Computed values

When Ca3SiO (space group Imma) (+2% uniaxial strain along [100], other dimensions held) is calculated with HSEsol, the theoretical lowest direct bandgap is 0.515 eV. When unstrained Ca3SiO (Imma) is measured, the band gap is 0.87 eV (powder, diffuse reflectance).